First-principles data

crystal  space group  system  experiment  theory  result
rhombohedral NaTiNBr  R3m, #160  S substituting for Br (S$_{\mathrm{Br}}$), 25% S substitution  -  DFT-PBEsol  a 3.274 angstrom; lattice parameter c 19.73 angstrom; ⟨d$_{NN}$⟩ (dopant site, 15-fold coordination) 3.036 angstrom; relative variation of the volume per atom -3.458 %
hexagonal GeSb2Te4  R-3m  -  a = 4.25, c = 41 Å (selected-area electron diffraction), density 6.467 g/cm³ (stable, layered, calculated from lattice parameters)  rev-vdW-DF2  a 4.287 angstrom; lattice parameter c 41.04 angstrom; calculated density 6.303 g/cm3; average nearest-neighbor distance ⟨d$_{NN}$⟩ 3.008 angstrom; mean interlayer distance 13.68 angstrom